DFT results

With LDA+SOC, we obtain for TaMoSe4 (P-6m2) (-0.75% biaxial strain in the (0001) plane) a calculated band gap of 0.0 eV.

Calculations on NaTiSSe (Pmm2) (+3% biaxial strain in the (001) plane) with DFT-PBEsol yield a density of states within about 0.2 eV of the Fermi level of 0.677 states/eV per atom, a spin polarisation near the Fermi level of 82.51 % and a largest spin moment on one atom of 0.750 μB.

Calculations on Ge5O6 (P21/c, no. 14) with DFT-PBEsol (remark: doubtful: it includes the strain energy of another functional's geometry) yield a formation energy of -1.4 eV per atom.

Calculations on YMn6Sn6 (Y166) (P6/mmm, no. 191) (+2.4% uniaxial strain along [0001], other dimensions held) with DFT-PBE yield a density of states within about 0.4 eV of the Fermi level of 0.612 states/eV per atom, a spin polarisation near the Fermi level of -18.78 %, a largest spin moment on one atom of 2.432 μB, an energy relative to the unstrained cell of 6.733 meV/atom and a uniaxial stress, positive in tension of 4.830 GPa. Measurements on unstrained YMn6Sn6 (P6/mmm) find an ordered moment of 1.95 μB (single crystal, for Mn, 1.5 K, single-crystal neutron diffraction).

With DFT (r2SCAN), we obtain for orthorhombic perovskite barium metatitanate a volume of 13 Å³ per atom. Experimentally, BaTiO3 (Amm2) has a volume of 12.85 Å³/atom (diffraction).

With DFT-PBEsol, we obtain for BiNiO3 (bismuth nickel oxide) (P4mm, no. 99) (at 6 GPa) a lattice constant a of 3.694 Å, a lattice constant c of 3.946 Å, a density of 9.732 g/cm³, a mean distance to the nearest neighbour of 1.970 Å and a mean distance from the Ni site to its 5 nearest neighbours of 1.872 Å.

Calculations on intermetallic CrNi3 (R-3m, no. 166) with vdW-DF yield a density of states within about 0.2 eV of the Fermi level of 1.561 states/eV per atom, a mean Fermi velocity of 2.363 10⁵ m/s, a spin polarisation near the Fermi level of -19.23 % and a largest spin moment on one atom of 0.330 μB.

Calculations on AlGa3O6 (aluminum gallium oxide) (R3, no. 146) with DFT-PBEsol yield an electron effective mass of 0.25 electron masses.

With PET-MAD-S 1.6 (machine-learned potential), we obtain for Cd5STe4 (R3m, no. 160) a formation energy of -0.6 eV per atom.

Calculations on As2PbS4 (Pnma, no. 62) with HSE06@PBE yield a calculated band gap of 1.4 eV.

Calculations on an ultrathin sheet of LaBr2 (lanthanum(II) bromide) (+4% biaxial strain in its plane) with DFT-PBEsol yield a work function of 3.9 eV.

With r²SCAN+D3(BJ), we obtain for Be4Br3I5 (P1, no. 1) an electron effective mass of 0.87 electron masses.

Calculations on delafossite CoO2Pt (-0.75% biaxial strain in the (0001) plane) with DFT-PBE (remark: doubtful) yield a density of states within about 0.2 eV of the Fermi level of 0.214 states/eV per atom.

Calculations on BaSrNb2O6 (barium strontium niobium oxide) (Fm-3m, no. 225) with DFT (r2SCAN) yield a bulk modulus of 187 GPa.

With DFT-PBE, we obtain for TiSi2C3 (P3m1) (-4.5% biaxial strain in the (0001) plane) an electron effective mass of 0.64 electron masses.

With DFT-PBEsol, we obtain for V6AlSb (Pm-3) (remark: doubtful: it includes the strain energy of another functional's geometry) a formation energy of -0.2 eV per atom.

With DFT-PBEsol, we obtain for Ba2RuNbO6 (P4/mmm) (remark: doubtful) a spin polarisation near the Fermi level of -24.88 %.

Calculations on PdMnSi (palladium manganese silicide) (P-62m, no. 189) with DFT-PBEsol yield a volume of 13 Å³ per atom.

Calculations on K2Na3Ag3Se4 (Cm) with HSE06@PBE yield a calculated smallest direct gap of 1.793 eV.

Calculations on GaAl4P5 (gallium aluminum phosphide) (R3m, no. 160) with rVV10 yield a calculated band gap of 1.6 eV.

With PBE+D3(BJ), we obtain for 1T-PtSe2 (P-3m1) (-1% biaxial strain in the (0001) plane) a strain normal to the (0001) plane of 1.422 %.

With DFT-PBEsol, we obtain for Y2InN3 (yttrium indium nitride) (P-3m1, no. 164) (remark: doubtful) a hole mass (harmonic mean over directions) of 0.550 m_e.

Calculations on SrAl4O7 (C2/c) (-2.4% uniaxial strain along [100]) with DFT-PBEsol yield a longest distance from O to its first shell of neighbours of 1.813 Å and a mean transverse strain of 0.660 %.

With DFT (r2SCAN), we obtain for LiBiCr4O8 (lithium bismuth chromium oxide) (Imm2, no. 44) (remark: doubtful: it includes the strain energy of another functional's geometry) a formation energy of -2.2 eV per atom.

With DFT (LDA), we obtain for LaYCr2O6 (lanthanum yttrium chromium oxide) (P4/mmm, no. 123) (on the lattice of LaYTi2O6) a magnetic moment of 0.6 μB per atom.

Calculations on Mg2Na4S3Se (Fmm2, no. 42) (+3% uniaxial strain along [010]) with DFT-PBEsol yield a volume of 26 Å³ per atom.

Calculations on an ultrathin sheet of MoTe2 (molybdenum(IV) telluride) with DFT-PBE yield an electron affinity of 3.8 eV.

With rSCAN, we obtain for Al6As6GaN (Cm, no. 8) (remark: doubtful) an electron effective mass of 0.56 electron masses.

With DFT (r2SCAN), we obtain for MgZnHfSnO6 (R3) a volume of 11 Å³ per atom.

With DFT (LDA), we obtain for CuAu-ordered copper indium disulfide (P-4m2, no. 115) (at 2 GPa) (remark: doubtful) a shear modulus (Hill average) of 26.06 GPa, a Young's modulus (Hill average) of 71.33 GPa, an elastic constant C11 of 138.7 GPa, an elastic constant C12 of 54.28 GPa, an elastic constant C13 of 79.19 GPa and an elastic constant C33 of 112.6 GPa.

Calculations on NaLiC2 (sodium lithium carbide) (C2/c, no. 15) (+1.5% biaxial strain in the (001) plane, other dimensions held) with PBE0@PBE yield a calculated smallest direct gap of 5.528 eV.

Calculations on ZnGa2S4 (zinc gallium sulfide) (R-3m, no. 166) with MACE-MPA-0+D3(BJ) (machine-learned potential) yield a formation energy of -0.8 eV per atom.